DFT results

At the GGA-PBE level, barium manganese tin oxide (Ba2MnSnO6) [P-3m1] shows a unit-cell parameter a of 5.885 Å, a unit-cell parameter c of 5.267 Å, a D_calc of 5.721 g/cm^3, an average nearest-neighbor distance of 2.140 Å and an average nearest-neighbor distance around Ba (CN = 9) of 2.918 Å.
At the r²SCAN level, lead titanium tin oxide (Pb3Ti2SnO9) [P4mm] shows a unit-cell parameter a of 3.961 Å and a unit-cell parameter c of 12.44 Å.
According to GGA-PBEsol, Ge7Si3 [Cm] has a unit-cell parameter a of 6.871 Å, a unit cell dimension b of 3.970 Å and a unit-cell parameter c of 16.31 Å.
According to GGA-PBEsol, Cu2SiO4 [I41/amd] (remark: doubtful) has a unit-cell parameter a of 5.434 Å and a unit-cell parameter c of 10.00 Å.
According to GGA-PBEsol, manganese diboride [P6/mmm] has a unit-cell parameter a of 2.987 Å and a unit-cell parameter c of 2.884 Å. Measurements on it find a = 3.009, c = 3.039 Å.
At the rev-vdW-DF2 level, a substitutional S impurity at the Br site in indium(I) bromide [Cmcm] (1/12 substitution) shows a unit-cell parameter a of 4.555 Å, a unit cell dimension b of 12.23 Å, a unit-cell parameter c of 4.395 Å, an average distance from the dopant site to its 5 nearest neighbors of 2.856 Å and a ΔV_atom/V_atom of -4.944 %.
At the GGA-PBE level, the Ta-Co-Ag compound TaCo2Ag [P4/mmm] shows a unit-cell parameter a of 4.021 Å and a unit-cell parameter c of 3.381 Å.
At the PBE+D3(BJ) level, a substitutional Cl impurity at the S site (site 3 of 3) in Sn2S3Se [P3m1] (1/12 substitution) shows a unit-cell parameter a of 3.730 Å, a unit-cell parameter c of 11.77 Å, an average distance from the dopant site to its 3 nearest neighbors of 2.775 Å and a ΔV_atom/V_atom of 1.045 %.
According to r²SCAN, scandium indium aluminum nitride (Sc3InAlN5) [Imm2] has a unit-cell parameter a of 3.140 Å, a unit cell dimension b of 4.501 Å, a unit-cell parameter c of 15.76 Å, a D_calc of 5.173 g/cm^3, an average nearest-neighbor distance of 2.182 Å and a minimum nearest-neighbour distance of 2.081 Å.
At the r²SCAN level, L12 InLa3 shows a unit-cell parameter a of 5.076 Å. As measured, it has a = 5.079 Å (cubic Cu3Au type, powder X-ray diffraction).
According to GGA-PBEsol, InSc2N3 [Amm2] has a unit-cell parameter a of 4.564 Å, a unit cell dimension b of 3.717 Å and a unit-cell parameter c of 19.35 Å.
According to GGA-PBE, a substitutional Sn impurity at the In site in indium phosphide [I-4m2] (-0.5% biaxial strain in the (001) plane, 1/16 doping) has a unit-cell parameter a of 4.192 Å, a unit-cell parameter c of 6.037 Å, an average distance from the dopant site to its 4 nearest neighbors of 2.578 Å and a ΔV_atom/V_atom of 0.849 %.
At the GGA-PBEsol level, gallium aluminum nitride (Ga2AlN3) [P3m1] shows a unit-cell parameter a of 3.154 Å, a unit-cell parameter c of 7.725 Å, a D_calc of 5.200 g/cm^3, an average nearest-neighbor distance of 1.919 Å and a minimum nearest-neighbour distance of 1.889 Å.
According to GGA-PBEsol, Si substituting for Ge in YCo2Ge2 [I4/mmm] (1 in 10) has a unit-cell parameter a of 3.895 Å, a unit-cell parameter c of 9.983 Å, an average distance from the dopant site to its 5 nearest neighbors of 2.294 Å and a ΔV_atom/V_atom of -0.688 %.
According to rev-vdW-DF2, a substitutional I impurity at the S site in Pd2Se3S [P21] (1/4 substitution) has a unit-cell parameter a of 5.948 Å, a unit cell dimension b of 5.865 Å, a unit-cell parameter c of 7.195 Å, an average distance from the dopant site to its 3 nearest neighbors of 2.732 Å and a ΔV_atom/V_atom of 2.080 %.
At the GGA-PBE level, alpha-quartz GeO2 [P3121] shows a unit-cell parameter a of 5.090 Å and a unit-cell parameter c of 5.767 Å. Experimentally, it has a = 4.99, c = 5.65 Å (α, quartz type (C8)).
According to PBE+D3(BJ), Al substituting for Mo (site 2 of 2) in NbWMo2Se8 [P3m1] (16.7% Al) has a unit-cell parameter a of 3.333 Å, a unit-cell parameter c of 25.27 Å, an average distance from the dopant site to its 6 nearest neighbors of 2.581 Å and a ΔV_atom/V_atom of 0.844 %.
At the GGA-PBE level, a substitutional Pb impurity at the Bi site in Mn2SbBi [P-6m2] (dopant: Pb, 25%) shows a unit-cell parameter a of 4.190 Å, a unit-cell parameter c of 5.706 Å, an average distance from the dopant site to its 6 nearest neighbors of 2.831 Å and a ΔV_atom/V_atom of -0.716 %.
According to GGA-PBEsol, a substitutional Cu impurity at the Ag site (3-fold site) in silver lead oxide (Ag5Pb2O6) [P-31m] (1/10 substitution) has a unit-cell parameter a of 5.882 Å, a unit-cell parameter c of 6.387 Å, an average distance from the dopant site to its 3 nearest neighbors of 1.954 Å and a ΔV_atom/V_atom of -1.662 %.
According to r²SCAN, a substitutional C impurity at the N site in willemite-II silicon nitride (1/16 substitution) has a unit-cell parameter a of 6.468 Å, an average distance from the dopant site to its 3 nearest neighbors of 1.822 Å and a ΔV_atom/V_atom of 1.241 %.
At the r²SCAN level, Se substituting for S in rock-salt MgS [Fm-3m] (1 in 27) shows a unit-cell parameter a of 5.214 Å, an average distance from the dopant site to its 6 nearest neighbors of 2.662 Å and a ΔV_atom/V_atom of 0.598 %.
At the GGA-PBEsol level, ZrTaIr2Si2 [Pmn21] shows a unit-cell parameter a of 3.854 Å, a unit cell dimension b of 6.439 Å and a unit-cell parameter c of 7.324 Å.
According to GGA-PBEsol, Ge6S2SeTe3 [P1] has a unit-cell parameter a of 4.007 Å, a unit cell dimension b of 6.855 Å and a unit-cell parameter c of 10.78 Å.
According to GGA-PBEsol, Y3SiF5 [P-62m] has a unit-cell parameter a of 6.848 Å and a unit-cell parameter c of 3.798 Å.
According to GGA-PBE, lithium gallate [P4/mmm] has a unit-cell parameter a of 2.999 Å, a unit-cell parameter c of 3.848 Å, a D_calc of 5.213 g/cm^3, an average nearest-neighbor distance of 1.924 Å and a minimum nearest-neighbour distance of 1.924 Å. In the lab, LiGaO2 (orthorhombic, class 2mm, Pna21) shows a density of 4.19 g/cm³.
According to GGA-PBEsol, a sheet of HfVO4 has a unit-cell parameter a of 3.099 Å, a unit cell dimension b of 5.278 Å, an average nearest-neighbor distance of 1.974 Å, a thickness between the outermost atoms of 1.960 Å and an average nearest-neighbor distance around Hf (CN = 6) of 2.075 Å.
According to PBE+D3(BJ), a substitutional Cl impurity at the S site (site 4 of 4) in MoWS2Te2 [P3m1] (dopant: Cl, 8.33%) has a unit-cell parameter a of 3.319 Å, a unit-cell parameter c of 25.88 Å, an average distance from the dopant site to its 3 nearest neighbors of 2.537 Å and a ΔV_atom/V_atom of 0.199 %.
According to GGA-PBEsol, Na5Cl3Br2 [C2/m] has a unit-cell parameter a of 12.82 Å, a unit cell dimension b of 5.756 Å, a unit-cell parameter c of 9.077 Å, a D_calc of 2.668 g/cm^3, an average nearest-neighbor distance of 2.813 Å and an interaxial angle β in the conventional cell of 134.9 deg.
According to GGA-PBEsol, a substitutional Fe impurity at the Co site (next to 6 Co, 6 Ge and 1 Si) in Co4SiGe3 [R3] (biaxial ε_∥ = -1% in (0001) ({111} in cubic indices), 12.5% Fe) has a unit-cell parameter a of 6.351 Å, a unit-cell parameter c of 7.892 Å, an average distance from the dopant site to its 13 nearest neighbors of 2.587 Å and a ΔV_atom/V_atom of 0.132 %.
According to LDA, barium zirconium titanium oxide (Ba2ZrTiO6) [Fm-3m] has a unit-cell parameter a of 8.104 Å, a D_calc of 6.362 g/cm^3, an average nearest-neighbor distance of 2.158 Å and an average nearest-neighbor distance around Ba (CN = 12) of 2.866 Å.
At the GGA-PBEsol level, a substitutional C impurity at the N site in boron nitride [F-43m] (1/27 substitution) shows a unit-cell parameter a of 3.614 Å, an average distance from the dopant site to its 4 nearest neighbors of 1.578 Å and a ΔV_atom/V_atom of 0.562 %.
According to GGA-PBE, a substitutional Pb impurity at the In site in gallium indium oxide (GaInO3) [R3c] (dopant: Pb, 25%) has a unit-cell parameter a of 5.379 Å, a unit-cell parameter c of 14.04 Å, an average distance from the dopant site to its 6 nearest neighbors of 2.356 Å and a ΔV_atom/V_atom of 2.236 %.